First-principles data

Cs5 O4 Pm1 [No. 59]; r2SCAN+rVV10; atomic volume: 29 A^3/atom
Fe1 Pd12 Sc3 [No. 123]; r²SCAN; atomic volume: 15 A^3/atom
KYMo2O8 [P-3m1]; r²SCAN; atomic volume: 19 A^3/atom
Ti2Ag5 [I4/mmm]; r²SCAN; atomic volume: 17 A^3/atom
La2 O6 Te1 [No. 150]; r²SCAN; atomic volume: 16 A^3/atom
As2 Cd1 Cu1 La2 O2 [No. 115]; r²SCAN; atomic volume: 20 A^3/atom
Na4 P2 Pd1 S8 [No. 2]; r²SCAN; atomic volume: 23 A^3/atom
F4 Fe1 Li2 [No. 14]; r2SCAN+U; atomic volume: 11 A^3/atom
C10H9O3N2Cl·H2O [No. 1]; r2SCAN+rVV10; atomic volume: 9 A^3/atom [measured: volume 9.87 Å³/atom (118 K, diffraction)]
Y2PtGa2 [C2/m]; r²SCAN; atomic volume: 21 A^3/atom
VWRhIr [I-4m2]; r²SCAN; atomic volume: 14 A^3/atom
La2CoNiSi4 [Amm2]; r²SCAN; atomic volume: 18 A^3/atom
Hf5 Sc2 Zr4 [No. 12]; r²SCAN; atomic volume: 23 A^3/atom
O22 Ti13 [No. 2]; r2SCAN+U; atomic volume: 12 A^3/atom
Ag3 Ca3 Pd1 [No. 12]; r²SCAN; atomic volume: 24 A^3/atom
Cr1 Te2 [No. 186]; r2SCAN+rVV10; atomic volume: 26 A^3/atom
C1 Co1 Hf3 [No. 63]; r²SCAN; atomic volume: 16 A^3/atom
In3 La1 Mg2 [No. 194]; r²SCAN; atomic volume: 26 A^3/atom
Ce1 N1 Ni1 P1 [No. 129]; r²SCAN; atomic volume: 14 A^3/atom
Au1 Mg1 Mn2 N1 [No. 123]; r²SCAN; atomic volume: 14 A^3/atom
Bi5 Ga1 La8 [No. 82]; r2SCAN+rVV10; atomic volume: 34 A^3/atom
Ba1 Ca2 O8 Os1 [No. 2]; r²SCAN; atomic volume: 13 A^3/atom
Cs2 Cu2 O19 Si8 [No. 11]; r2SCAN+U; atomic volume: 16 A^3/atom
Na3(CO3)Cl [R-3c]; r²SCAN; atomic volume: 14 A^3/atom